ordered W₀.₅Mo₀.₅SSe (space group P6̄m2, hexagonal), +1% axial strain along [11̄00] at fixed cross-section; GFN1-xTB (tight binding) (remark: doubtful: it relaxed to a cell whose proportions differ from the given one's by over 8%); calculated band-gap energy 0.47 eV [observed: W0.5Mo0.5SSe (alloy, P63/mmc): optical gap = 1.74 eV (nanostructure, UV-Vis absorbance)]
Ge₃Hf₃Ti₂ (space group P6₃/mcm, hexagonal); PET-OMat-S (machine-learned potential) (remark: without LO-TO splitting); ω_max(Γ) 319 1/cm
PtS₂ (space group P3̄m1, trigonal); GFN1-xTB (tight binding); mean atomic volume 16.0 A^3/atom [observed: volume = 18.26 Å³/atom (diffraction)]
AgScSe₂ (space group I4₁/amd, tetragonal); DFT (PBE); calculated band-gap energy 0.27 eV
rutile O₂Ti (space group P4₂/mnm, tetragonal); vdW-DF-cx; relative energy vs. the P21/c polymorph 0.23 meV/atom
NV (space group P6₃mc, hexagonal); DFT (PBE) (remark: doubtful); N(E) within ~0.2 eV of EF 0.520 states/eV per atom; ⟨vF⟩ 2.246 10⁵ m/s
ClInLiP (space group R3m, rhombohedral), at a pressure of 4 GPa; PBE+D3(BJ); wavenumber of the lowest-lying optical phonon at the Brillouin zone centre (negative if imaginary) 49.13 1/cm
ε-Ag₃Sn (space group Pmmn, orthorhombic); DFT (PBEsol); N(E) within ~0.2 eV of EF 0.290 states/eV per atom
ordered Mg₀.₂Zn₀.₈S (space group R3m, rhombohedral); SevenNet-0 (machine-learned potential); wavenumber of the lowest-lying optical phonon at the Brillouin zone centre (negative if imaginary) 46.37 1/cm
Re₃Ru₅ (space group Pmm2, orthorhombic); DFT (PBEsol); mean atomic volume 13.8 A^3/atom
CoFeGeSi (space group P2₁, monoclinic); PET-OMat-S (machine-learned potential); formation energy -0.32 eV atom⁻¹
Al₂As₃In₄Sb₃ (space group P3m1, trigonal), -1.6% axial strain in the [112̄0] direction; DFT (PBEsol); mean atomic volume 29.4 A^3/atom